First-principles data

We ran r2SCAN+rVV10 on PbSnP$_{4}$N$_{8}$ in Pc, monoclinic and found that its mass density is 5.17 g/cc, its E$_{hull}$ (compound itself excluded from the hull) is -2 meV per atom and its cohesive energy (E$_{coh}$) is 4.74 eV atom⁻¹. When Ga$_{3}$Ge in Fm-3m, cubic is calculated with r2SCAN+rVV10, the mass density is 6.48 g/cc, the E$_{hull}$ (compound itself excluded from the hull) is 252 meV per atom, the cohesive energy (E$_{coh}$) is 3.04 eV atom⁻¹ and the density of states at the Fermi level is 0.42 per eV per atom. We ran r2SCAN+rVV10 on Hg$_{2}$In$_{4}$Sn$_{2}$SeS$_{11}$ in C2/m, monoclinic and found that its mass density is 5.29 g/cc, its E$_{hull}$ (compound itself excluded from the hull) is 30 meV per atom and its cohesive energy (E$_{coh}$) is 3.35 eV atom⁻¹. When the Be$_{2}$BPN$_{4}$(1 1 0) surface in I-42m, tetragonal is calculated with r²SCAN (remark: may be polar), the E$_{surf}$ is 3.0 J/m^2. We ran the study of a defect (r2SCAN, along one configuration coordinate) on P on S's site in KCuZnTiSe3S in P1 and found that its total Huang-Rhys (HR) factor of the defect centre is 12.3 and its width of the acceptor-related luminescence band at room temperature is 0.33 eV. When NASICON-type magnesium titanium phosphate is calculated with HSE, the net spin moment is 0.0 μB per atom. When Ag$_{3}$TaTe$_{4}$ in P-43m, cubic is calculated with r²SCAN, the high-frequency dielectric constant ε$_{∞}$ (r2SCAN) is 6.36. When Li$_{2}$AgAuO$_{2}$ in Fmmm, orthorhombic is calculated with HSEsol, the computed band gap is 2.3 eV. When LiZn$_{4}$AuSi$_{4}$F$_{30}$ in P-1, triclinic is calculated with r2SCAN+rVV10, the heat of formation is -2.8 eV atom⁻¹. We ran r²SCAN on La$_{7}$O$_{6}$(O$_{2}$)$_{5}$ in C2/m, monoclinic and found that its compression modulus is 99 GPa. We ran r²SCAN on BaCaScGaSnO3 in P4/nmm and found that its net spin moment is 0.0 μB per atom. We ran r²SCAN on LiPr$_{2}$Ni$_{2}$ in Cmmm, orthorhombic and found that its average volume per atom is 23 Å3/atom. Measurements on CrB2 (P6/mmm) find a bulk modulus of 230 GPa (powder, high-pressure X-ray diffraction). When CrB2 in Pbam is calculated with r²SCAN, the compression modulus is 185 GPa. We ran HSE on SnV(BO3)2 in R-3 and found that its computed band gap is 2.3 eV. When Li2ZrSnS4 in P2/c is calculated with r2SCAN+D3, the net spin moment is 0.0 μB per atom. We ran r²SCAN on the LiCa$_{2}$ZnAsTe$_{2}$(11-20) surface in R3m, rhombohedral and found that its E$_{surf}$ is 0.6 J/m^2. When Co$_{2}$GeSi in P2$_{1}$, monoclinic is calculated with r²SCAN, the average volume per atom is 11 Å3/atom. When Mg$_{2}$Rh$_{2}$Al in I4/mmm, tetragonal is calculated with r²SCAN, the average volume per atom is 15 Å3/atom. We ran r²SCAN on BaRh$_{2}$SiAs in Cmcm, orthorhombic and found that its heat of formation is -0.9 eV atom⁻¹. When In$_{3}$SbAs$_{2}$ in Cmc2$_{1}$, orthorhombic is calculated with r2SCAN+rVV10, the net spin moment is 0.0 μB per atom. When CoIrGe$_{2}$ in P2$_{1}$/m, monoclinic is calculated with r²SCAN, the heat of formation is -0.2 eV atom⁻¹. When FePtP$_{6}$ in Pn-3, cubic is calculated with r²SCAN, the average volume per atom is 15 Å3/atom. When Li$_{2}$Zr$_{5}$N$_{6}$ in R-3m, rhombohedral is calculated with r²SCAN, the mass density is 6.26 g/cc, the E$_{hull}$ (compound itself excluded from the hull) is 15 meV per atom, the cohesive energy (E$_{coh}$) is 6.33 eV atom⁻¹ and the density of states at the Fermi level is 0.25 per eV per atom. We ran r2SCAN+rVV10 on Hg$_{3}$Cd$_{2}$Be$_{5}$Te$_{10}$ in Pna2$_{1}$, orthorhombic and found that its effective static dielectric constant seen by a point charge is 11.9. We ran r²SCAN on the TiPt$_{2}$Zn(1 1 2) surface in I4/mmm, tetragonal (remark: on (112), next to Pt and Ti) and found that its E$_{ads}$(dissociated H$_{2}$, adjacent fragments, r2SCAN) is -0.44 eV. When RbV$_{4}$O$_{10}$ in Cmcm, orthorhombic is calculated with r²SCAN (remark: the magnetic order is undecided), the highest magnetic moment on any atom is 0.24 μ_B, the μ_0M_s is 0.00 T, the abs(P(E$_{F}$)) is 0.00 % and the energy by which FM order is favored over the best competing order is -1 meV per magnetic atom. We ran r²SCAN on Sc$_{17}$TaMo$_{2}$TcO$_{36}$ in P1, triclinic and found that its average volume per atom is 11 Å3/atom. When NiCrO$_{2}$ in P2$_{1}$/m, monoclinic is calculated with r²SCAN, the G is 62 GPa and the modulus of elasticity in tension is 167 GPa. We ran DD-RSH-CAM with spin-orbit coupling on CsCdAs in P4/nmm, tetragonal and found that its computed band gap is 0.9 eV. We ran r2SCAN+rVV10 on Cd$_{3}$Zn in P6$_{3}$/mmc, hexagonal (face: (0 0 1)) (remark: with most of the surface rearranged) and found that its weighted surface energy γ̄ (Wulff shape) is 0.68 J/m^2, its Wulff area fraction of the main facet family is 45 %, its flatness of the equilibrium crystal habit is 1.56, its elongation of the equilibrium morphology is 1, its sphericity Ψ of the equilibrium particle shape is 0.91 and its 5 nm particle formation energy is 0.166 eV atom⁻¹. We ran r2SCAN+rVV10 on Ba$_{2}$MgH$_{6}$ in Fm-3m, cubic and found that its compression modulus is 36 GPa. When SrCu$_{2}$O$_{4}$ in I4$_{1}$/a, tetragonal is calculated with r²SCAN, the high-frequency dielectric constant ε$_{∞}$ (r2SCAN) is 7.88.